Computed values

Q: What does PBE give for selenium substituting for nitrogen (next to 2 Ru and 4 V) in RuVN (space group I-4m2, No. 119) (sublattice concentration 1/10)?
A: The density of states within about 0.4 eV of the Fermi level is 0.798 states/eV per atom.

Q: What does PBEsol give for LiNa$_3$H$_4$ (space group Pm-3m, No. 221) (remark: doubtful: the cell and its end members may not have kept one structure)?
A: The energy of mixing from NaH and LiH in the Fm-3m structure is 39.96 meV/atom.

Task: estimate the PET-OMat-S (machine-learned potential) result for the (001) face of Zn (space group Fm-3m, No. 225) (7.7 Å thick).
Answer: surface energy 0.80 J/m2
In experiments on Zn (phase not stated), the mean surface energy is 0.868 J/m² (at melting point, in argon, zero creep).

Q: What does PBE give for Si4GeC3 (space group P-43m)?
A: The density is 3.544 g/cm³, the mean distance to the nearest neighbour is 2.009 Å, the lattice constant a is 4.696 Å, the mean distance from Ge to its 4 nearest neighbours is 2.225 Å and the mean distance from C to its 4 nearest neighbours is 1.978 Å.

Q: What does r2SCAN+D3(BJ)-ATM give for a sheet of 3R-MoS2 (space group R3m) (1 layer)?
A: The ionization potential is 6.13 eV.
In experiments on MoS2 (2H monolayer, P63/mmc), the ionisation energy is 6.02 eV (monolayer, UPS).

Q: What does PBE+D3(BJ) give for a freestanding sheet of SnGeS$_2$Se$_2$ (space group Pm, No. 6) (2-layer)?
A: The cleavage energy is 0.37 J/m2.

Task: estimate the PBEsol result for the (100) face of Al$_3$Hf$_2$ (space group Fdd2, No. 43) (7.1 Å thick).
Answer: work function 4.00 eV

Q: What does PBE+D4 give for Bi substituting for Si in stishovite (SiO2) (space group P42/mnm) (1 in 8) (remark: doubtful: the moment doesn't fit the electron count, so bands are partly filled on this k-mesh)?
A: The net spin moment of the cell is 0.500 μB and the largest spin moment on one atom is 0.223 μB.

Q: What does PET-OMAD-S (machine-learned potential) give for the (11-20) face of Al$_4$C$_2$Si (space group R-3m, No. 166) (8.9 Å thick)?
A: The surface energy is 1.37 J/m2.

Q: What does PBE give for antimony substituting for germanium (7-fold site) in NiPt$_5$Ge$_3$Si (space group Amm2, No. 38) (sublattice concentration 1/9) (remark: doubtful: it includes the strain energy of another functional's geometry)?
A: The substitution energy is 0.90 eV.

Q: What does PET-MAD-S 1.6 (machine-learned potential) give for Sn$_2$InAg$_7$Au$_2$ (space group Amm2, No. 38)?
A: The formation energy is 0.07 eV/atom.

Q: What does SevenNet-l3i5 (machine-learned potential) give for BeGeAs$_2$ (space group R3m, No. 160)?
A: The bulk modulus is 73 GPa.